We ran GGA-PBE on Si2P2O (Cmc21) (remark: without LO-TO splitting) and found that its ω_max(Γ) is 866 cm^-1. When trigonal GaInNAs (P3m1) is calculated with GGA-PBEsol (remark: without LO-TO splitting), the ω_max(Γ) is 475 cm^-1. We ran PBE+D3(BJ) on rhombohedral gallium(II) sulfide (GaS) (R-3m) (+1.2% (0001) biaxial strain) (remark: without LO-TO splitting) and found that its ω_max(Γ) is 360 cm^-1. Measurements on GaS (3R rhombohedral R-3m) find a highest zone-centre phonon of 362 cm⁻¹ (film, Raman). We ran MACE-MPA-0 (machine-learned potential) on monoclinic NiCoFeMn (P2/m) (remark: without LO-TO splitting) and found that its ω_max(Γ) is 261 cm^-1. We ran PET-MAD-S 1.6 (machine-learned potential) on tetragonal niobium phosphide (NbP) (I41md) (-3% (001) biaxial strain) (remark: without LO-TO splitting) and found that its ω_max(Γ) is 393 cm^-1. Measurements on unstrained NbP (I41md) find a highest zone-centre phonon of 391 cm⁻¹ (single crystal, Raman at room temperature). We ran EAM (force field) on tetragonal AlCoAg2 (P4/mmm) (under 6 GPa pressure) (remark: without LO-TO splitting) and found that its ω_max(Γ) is 307 cm^-1. We ran PET-OMat-S (machine-learned potential) on hexagonal FeBa2Te3 (P-6) (remark: without LO-TO splitting) and found that its ω_max(Γ) is 219 cm^-1. When 1T-hafnium diselenide is calculated with PET-OMat-S+D3(BJ) (machine-learned potential) (remark: without LO-TO splitting), the ω_max(Γ) is 221 cm^-1. We ran GFN1-xTB (tight binding) on zinc-blende SiGe (remark: without LO-TO splitting) and found that its ω_max(Γ) is 332 cm^-1. Experimentally, Si0.5Ge0.5 (diamond-type random alloy, Fd-3m) has a highest zone-centre phonon of 490 cm⁻¹ (film, 300 K, Raman scattering). We ran GGA-PBEsol on YInN2 (R-3m) (remark: without LO-TO splitting) and found that its ω_max(Γ) is 544 cm^-1. When monoclinic SnGaScMgN4 (Pm) is calculated with PET-OMat-S (machine-learned potential) (remark: without LO-TO splitting), the ω_max(Γ) is 649 cm^-1. We ran SevenNet-0 (machine-learned potential) on Sc3AlO6 (Cm) (remark: without LO-TO splitting) and found that its ω_max(Γ) is 695 cm^-1. We ran LDA on trigonal Al2AsSb (P3m1) (remark: without LO-TO splitting) and found that its ω_max(Γ) is 362 cm^-1. We ran PET-OMAD-S+D3(BJ) (machine-learned potential) on cubic barium titanate (BaTiO3) (Pm-3m) (at the lattice parameters of SrTiO3) (remark: without LO-TO splitting) and found that its ω_max(Γ) is 523 cm^-1. Measurements on unstrained BaTiO3 (P4mm) find a highest zone-centre phonon of 515 cm⁻¹ (single crystal, Raman). We ran GGA-PBE on trigonal AlTlPAs (P3m1) (remark: without LO-TO splitting) and found that its ω_max(Γ) is 353 cm^-1. We ran LDA on cubic MnRuY2O6 (Fm-3m) (remark: without LO-TO splitting) and found that its ω_max(Γ) is 830 cm^-1.